Simulation summary

PBE+D3(BJ) predicts that trigonal ordered In₀.₅Ga₀.₅S₀.₃₇₅Se₀.₆₂₅ (P3m1) (+4.5% [11̄00]/[0001] shear strain) (remark: doubtful) has a hole mass (harmonic mean over directions) of 0.330 m_e.

DFT (PBE) predicts that hexagonal Sr₃Co₈Al (P6₃/mmc) has a volume of 16.7 Å³ per atom.

DFT (PBE) gives rhombohedral Ni₃GaSn (R3̄m) a volume of 14.4 Å³ per atom.

GLLB-SC predicts that rhombohedral ordered Hg₀.₅Zn₀.₅S (R3m) ((0001) plane strained biaxially by +3%, remaining dimensions unchanged) has a calculated smallest direct gap of 1.032 eV.

MACE-MPA-0 (machine-learned potential) gives orthorhombic Ag₅In₃Sb₄ (Pmm2) (under biaxial strain of -0.8% in the (001) plane) a volume of 24.3 Å³ per atom.

DFT (PBE) gives NaLiNi2O4 (C2/m) (+2% biaxial strain in the (001) plane, other dimensions held) a mean distance to the nearest neighbour of 2.017 Å, a shortest distance from Li to its first shell of neighbours of 2.246 Å and a longest distance from Li to its first shell of neighbours of 2.283 Å.

DFT (PBEsol) predicts that trigonal Te (P3₁21) (remark: without LO-TO splitting) has a highest zone-center phonon frequency of 126 cm⁻¹. Experimentally, it has a highest zone-centre phonon of 144 cm⁻¹ (crystalline tellurium (helical chains), Raman spectroscopy).

DFT (PBE) predicts that elpasolite K₂NaAlF₆ (under biaxial strain of +2% in the (111) plane) (remark: doubtful) has a hole mass (harmonic mean over directions) of 4.263 m_e.

DFT (PBEsol) predicts that orthorhombic LaZrNO₂ (Pmma) (2.5 GPa) (remark: doubtful) has a hole mass (harmonic mean over directions) of 0.596 m_e.

DFT-LDA gives monoclinic Pt₆Si₅ (P2₁/m) a density of states within about 0.4 eV of the Fermi level of 0.175 states/eV per atom.

DFT (PBE) gives monoclinic BaZnOSe (Pm) (under biaxial strain of -1.5% in the (001) plane) a calculated smallest direct gap of 0.871 eV.

vdW-DF-cx gives rhombohedral ordered In₀.₆Ga₀.₄As₀.₂Sb₀.₈ (R3m) (under biaxial strain of -2.4% in the (0001) plane) an energy relative to the unstrained cell of 10.63 meV/atom and a mean in-plane stress, positive in tension of -2.323 GPa.

WC gives trigonal LiAlS₂ (P3m1) a calculated band gap of 1.43 eV.

TASK predicts that monoclinic In₂GaYN₄ (Pm) has a hole mass (harmonic mean over directions) of 1.922 m_e.

DFT (PBE) predicts that tetragonal AgGaSeTe (P4/mmm) has a lowest optical phonon at the zone centre (negative if imaginary) of -69.32 cm⁻¹.

PBEsol+D3(BJ) predicts that a free-standing 2D crystal of MoSTe (+1% uniaxial strain along the shortest lattice vector) has an energy relative to the unstrained cell of 1.106 meV/atom and a uniaxial stress, positive in tension of 1.125 N/m.